* O$_8$Si$_3$Zr (space group Fmm2, no. 42): GGA-PBE computed energy gap 4.8 eV
* CGe$_2$K$_2$S (space group P3m1, no. 156): PBE+D3(BJ) computed energy gap 0.0 eV
* K, (0001)-oriented film, about 8 Å thick, with rubidium in place of the outermost potassium: GGA-PBEsol computed energy gap 0.0 eV
* H$_4$K$_2$Pt(100) surface (space group I4/mmm, no. 139), d$_{slab}$ = 14.2 Å: HSE06@PBE computed energy gap 3.6 eV
* geikielite (MgO$_3$Ti) (space group R$\bar{3}$, no. 148): GGA-PBE computed energy gap 3.6 eV; vs observed: band gap = 3.7 eV (298 K)
* O$_3$Sc$_2$(11$\bar{2}$0) surface (space group R3m, no. 160), d$_{slab}$ = 10.2 Å: GGA-PBEsol computed energy gap 3.8 eV; vs observed: bulk O3Sc2 (Ia-3): optical gap = 5.65 eV (polycrystal, Tauc analysis of the UV absorption edge)
* NbP (space group I4$_1$md, no. 109): DFT-LDA computed energy gap 0.0 eV; vs observed: band gap = 0 eV (non-centrosymmetric tetragonal, metallic, no gap)
* Pd2Au3Ag (space group C2/m), (100) surface, 11.6 Å film: GGA-PBEsol computed energy gap 0.0 eV
* HfZrO4 (space group Pmmn): GGA-PBE computed energy gap 4.2 eV
* AlIn$_3$N$_6$Sc$_2$ (space group Cm, no. 8): HSE06+D3(BJ)-ATM computed energy gap 2.3 eV
* Hf2ZrS4TeSe (space group Cm): PBE+D3(BJ) computed energy gap 0.3 eV
* Pb$_2$SSe (space group R$\bar{3}$m, no. 166): HSE03 computed energy gap 0.8 eV; vs observed: PbS0.5Se0.5 (alloy, Fm-3m): band gap = 0.33 eV (300 K)
* Al2PCl (space group Pmn21), sheet, 2 layers: HSE06@PBE computed energy gap 1.2 eV
* GeO$_{16}$Si$_6$Sn (space group C2/m, no. 12): revPBE computed energy gap 3.6 eV
* CdMg$_3$O$_4$ (space group C2/m, no. 12): GGA-PBEsol computed energy gap 2.2 eV
* Bi$_2$Tl (space group P6/mmm, no. 191): GGA-PBEsol computed energy gap 0.0 eV; vs observed: band gap = 0 eV (a metal, no gap)